Simulation summary

With r2SCAN, we obtain for Ta2CCl2 (R-3m) an E_f of -1.09 eV/atom. Calculations on RhNiMg4 (I422) with the RPA on formation and cohesion (on PBEsol's orbitals) yield an E_f (RPA) of -0.27 eV/atom. With r2SCAN+rVV10, we obtain for Gd3NCl6 (P-1) an E_f of -2.54 eV/atom. Calculations on orthorhombic cesium molybdate with HSE06 yield a calculated E_g of 6.30 eV. With r2SCAN, we obtain for Hg3Gd (Pm-3m) an E_f of -0.38 eV/atom. Calculations on BeCaLi2N2 (P-42_1m) with r2SCAN yield a volume per atom of 12.1 A^3/atom. Calculations on Ga6FeLa2 (Fm-3m) with r2SCAN yield a volume per atom of 20.0 A^3/atom. With r2SCAN, we obtain for KBrO4 (potassium perbromate) (I4_1/a) a volume per atom of 16.3 A^3/atom. Experiment gives KBrO4 (Pnma) a volume of 16.50 Å³/atom (diffraction). With r2SCAN+U, we obtain for Sr2FeAlO5 (Ima2) a min(E_non-FM) − E_FM of -140.1 meV per magnetic atom. With r2SCANh, we obtain for CuLiS (Pnma) a volume per atom of 13.6 A^3/atom. With r2SCAN, we obtain for wurtzite-derived beryllium silicon nitride a bulk modulus K of 236 GPa. Calculations on WTa4C4 (I4/m) with PBE yield an E_f of -0.52 eV/atom.